crystal & space group & system & method & remark & result & experimental value \\
\hline
layered perovskite Sr2MoO4 & I4/mmm & - & GGA-PBEsol & - & V/N 13.8 Å3/atom & - \\
hexagonal niobium diboride & - & +1.2% (0001) biaxial strain & PET-OMAD-S (machine-learned potential) & - & V/N 9.3 Å3/atom & - \\
Al$_{3}$FeSc$_{2}$ & R$\bar{3}$m, #166 & - & optB88-vdW & - & density of states within about 0.2 eV of the Fermi energy 0.911 states/eV per atom; spin polarization near the Fermi level -19.01 %; highest spin moment of any atom 1.788 Bohr magnetons & - \\
Zr$_{2}$S$_{3}$Te & P3m1, #156 & -1.5% (0001) biaxial strain & r2SCAN meta-GGA & - & density of states within about 0.2 eV of the Fermi energy 0.467 states/eV per atom & - \\
Pb$_{2}$Ge$_{5}$Si$_{5}$ & P3m1, #156 & - & PET-OMat-S (machine-learned potential) & - & lowest optical phonon frequency at Γ (imaginary shown as negative) 25.76 cm⁻¹ & - \\
BAlN$_{2}$ & P$\bar{4}$m2, #115 & - & GGA-PBEsol & - & lattice parameter along the a axis 2.796 Å; c lattice constant 4.126 Å; volumetric mass density 3.389 g/cc; mean nearest-neighbour distance 1.693 Å & - \\
Sn$_{4}$C$_{3}$Ge & P$\bar{4}$m2, #115 & - & PET-OMAD-S (machine-learned potential) & - & C$_{44}$ 63.28 GPa & - \\
PbZrBa$_{2}$O$_{6}$ & I4/m, #87 & +0.8% (001) biaxial strain & r2SCAN meta-GGA & - & V/N 15.5 Å3/atom & - \\
Fe3Ni3Se8 & C2/m & -3% biaxial strain in the (001) plane & optB88-vdW & - & density of states within about 0.4 eV of the Fermi energy 0.768 states/eV per atom; spin polarization near the Fermi level -15.59 %; highest spin moment of any atom 0.796 Bohr magnetons & - \\
WZrO$_{5}$ & I4mm, #107 & - & GGA-PBEsol & - & volumetric mass density 4.316 g/cc; mean nearest-neighbour distance 1.872 Å; lattice parameter along the a axis 5.300 Å; c lattice constant 9.727 Å; average nearest-neighbor distance at the 5-coordinate Zr site 2.021 Å & - \\
Hf$_{4}$ZrN$_{5}$ & I4/mmm, #139 & - & DFT-LDA & - & volumetric mass density 12.96 g/cc; mean nearest-neighbour distance 2.228 Å; lattice parameter along the a axis 3.166 Å; c lattice constant 22.39 Å; average nearest-neighbor distance at the 6-coordinate Hf site 2.236 Å & - \\
Al$_{4}$PAs$_{3}$ & P3m1, #156 & - & PET-OMat-S (machine-learned potential) & - & VRH shear modulus G 41.39 GPa; Hill-averaged Young's modulus 103.4 GPa; C$_{11}$ 128.7 GPa; C$_{12}$ 45.12 GPa; C$_{13}$ 31.28 GPa; C$_{33}$ 145.2 GPa & - \\
cadmium sulphide & P6$_{3}$mc, #186 & +1% (10$\bar{1}$0) biaxial strain & Stillinger-Weber (force field) & - & V/N 25.2 Å3/atom & unstrained CdS (F-43m): volume 24.81 Å³/atom (diffraction) \\
ZnCd$_{2}$MgO$_{4}$ & P3m1, #156 & -3% (0001) biaxial strain & MACE-MPA-0+D3(BJ) (machine-learned potential) & - & energy relative to the unstrained structure 11.36 meV atom⁻¹; mean in-plane stress σ$_{∥}$ (positive = tensile) -4.461 GPa & - \\
ZnMnO$_{2}$ & P3m1, #156 & spins antiparallel between neighbouring (10$\bar{1}$1) planes & GGA-PBEsol & - & net magnetization 0.00 μB/atom & - \\
copper monosulfide & P4$_{2}$/mmc, #131 & - & r2SCAN meta-GGA & - & density of states within about 0.2 eV of the Fermi energy 0.393 states/eV per atom; mean Fermi speed 6.212 10⁵ m/s & - \\
Ni$_{2}$CoB$_{3}$ & Amm2, #38 & - & DFT-LDA & doubtful: it includes the strain energy of another functional's geometry & ΔE$_{f}$ -0.35 eV/atom & - \\
yavapaiite-type SnBaP$_{2}$O$_{8}$ & - & +2.4% uniaxial deformation along [001], cell otherwise fixed & GGA-PBEsol & - & energy relative to the unstrained structure 3.156 meV atom⁻¹; axial stress under uniaxial loading (tensile positive) 2.932 GPa & - \\
CsCl-type ZrCu & - & +1% (111) biaxial strain & GGA-PBE & - & V/N 17.7 Å3/atom & - \\
Zr$_{4}$Si$_{5}$P$_{3}$ & Pm, #6 & - & PET-OMat-S (machine-learned potential) & - & ΔE$_{f}$ -0.74 eV/atom & - \\
Ga2Al2SbAs3 & Cm & - & GGA-PBE & - & V/N 25.1 Å3/atom & - \\
PbCuLa & P6$_{3}$/mmc, #194 & - & GGA-PBE & doubtful & density of states within about 0.2 eV of the Fermi energy 0.303 states/eV per atom & - \\
AgFeZrO4 & Pnma & - & r2SCAN meta-GGA & - & highest spin moment of any atom 4.130 Bohr magnetons & - \\
divanadium hydride & I4$_{1}$/amd, #141 & -1% (001) biaxial strain & GGA-PBEsol & doubtful & energy relative to the unstrained structure 2.280 meV atom⁻¹ & - \\
ReSSe & P$\bar{6}$m2, #187 & - & DFT-LDA & - & V/N 17.4 Å3/atom & - \\
HgZnI$_{4}$ & P$\bar{4}$m2, #115 & uniaxially strained by -2.4% along [100] & HSE06@PBE & - & theoretical min. direct gap 2.456 eV & - \\
Sn$_{2}$PdAu & P$\bar{3}$1m, #162 & constrained to the AuCuSn$_{2}$ lattice & LAK & - & theoretical bandgap energy 0.00 eV & - \\
Ca$_{5}$As$_{3}$H & P6$_{3}$/mcm, #193 & (0001) biaxial strain, ε$_{∥}$ = +2%, ε$_{⊥}$ = 0 & B3LYP & - & theoretical bandgap energy 1.53 eV & - \\
InGaSe2 & R3m & on the lattice of InGaS2 & PBE+D3(BJ) & without LO-TO splitting & highest optical phonon frequency at Γ 288 cm⁻¹ & - \\
Al$_{2}$YScN$_{4}$ & P$\bar{4}$2m, #111 & - & GGA-PBEsol & - & C$_{13}$ 135.5 GPa; C$_{33}$ 205.2 GPa; C$_{44}$ 48.37 GPa; Poisson's ratio (Hill) 0.365; longitudinal sound speed in the polycrystalline material 7.525 km/s; S-wave velocity of the polycrystalline material 3.470 km/s & - \\
FeCo3B4 & Pm & - & GGA-PBE & - & ΔE$_{f}$ -0.38 eV/atom & - \\
B$_{8}$N$_{7}$P & Pm, #6 & uniaxially strained by -1.6% along [010] & GFN1-xTB (tight binding) & - & V/N 6.6 Å3/atom & - \\